DFT results

orthorhombic Ba1 Br1 S1 in Immm was studied in PBEsol ΔSCF, scaled to measurement, where its estimated E<sub>abs</sub> (Ce³⁺, lowest 4f→5d) equals 2.97 eV. Within HSE06, as a correction to r2SCAN+U+rVV10, the (100) surface plane of monoclinic Ca2 Mn3 O8 in C2/m is found to have a HSE06 ionization potential of 3.90 eV and an electron affinity (EA) from the HSE06 hybrid functional of 0.53 eV. ilmenite-type TiSnO3 in R-3 was studied in r2SCAN, where its incompressibility equals 32 GPa. Experiment gives it a bulk modulus of 23 GPa (synchrotron powder diffraction in a diamond anvil cell to 19 GPa). orthorhombic Ba3 O7 Sr4 in Immm was studied in HSE06, where its theoretical E<sub>g</sub> (direct) equals 3.86 eV. defect chalcopyrite HgGa<sub>2</sub>Se<sub>4</sub> was studied in HSE06, where its theoretical E<sub>g</sub> (direct) equals 1.77 eV. Experiment gives it a smallest direct gap of 1.95 eV (thiogallate, 300 K, optical). Within r2SCAN, the (201) surface of ScHf5N4 in C2/m is found to have a work function of 3.99 eV. monoclinic Lu2 Ru1 Sn2 in C2/m was studied in r2SCAN, where its cell volume per atom equals 23.0 Å^3/atom. chalcopyrite BeSnAs<sub>2</sub> in I-42d was studied in HSE06, where its theoretical E<sub>g</sub> (direct) equals 1.53 eV, its theoretical E<sub>g</sub>^SOC equals 1.21 eV, its density equals 5.22 g/cc and its formation energy with respect to competing phases equals -63 meV atom⁻¹. Within r2SCAN+U, columbite-type NiV<sub>2</sub>O<sub>6</sub> in Pbcn (remark: the magnetic order is undecided) is found to have a magnetic moment of 0.22 Bohr magnetons per atom. Within r2SCAN, the (310) surface of NaTl3Se4 in P4/mcc is found to have a surface energy γ of 0.26 J/m2. Zr4MnCu in P4/mcc was studied in r2SCAN, where its density equals 6.87 g/cc, its formation energy with respect to competing phases equals 53 meV atom⁻¹, its cohesive energy (E<sub>coh</sub>) equals 5.03 eV/atom and its Fermi-level density of states equals 1.18 per eV per atom. Within derived from a search for surface states (r2SCAN+rVV10), orthorhombic Cd2 Mg1 O4 Zn1 in Imma (remark: may differ on a face or cut of like energy) is found to have a surface band gap as a percentage of the bulk gap at the semi-local level of 93 %. Within r2SCAN, the (100) surface plane of orthorhombic Ca1 Co2 Ga3 in Cmcm (remark: on the CaGa side of (100), N next to Ca, H to Ga) is found to have a DFT-r2SCAN energy of side-by-side NH<sub>3</sub> dissociation products of -1.46 eV. Within an optimally tuned hybrid with spin-orbit coupling, β-CdP<sub>2</sub> is found to have a theoretical electronic band gap of 2.20 eV. In experiments on it, the band gap is 2.02 eV (single crystal, 293 K). monoclinic Cd1 Mg2 Se2 Te1 in Cc was studied in r2SCAN+rVV10, where its shear modulus μ equals 15 GPa and its E equals 41 GPa. Within r2SCAN, the (101) surface plane of tetragonal Ge1 Li3 Na1 O4 in I4/m is found to have a surface energy γ of 0.82 J/m2.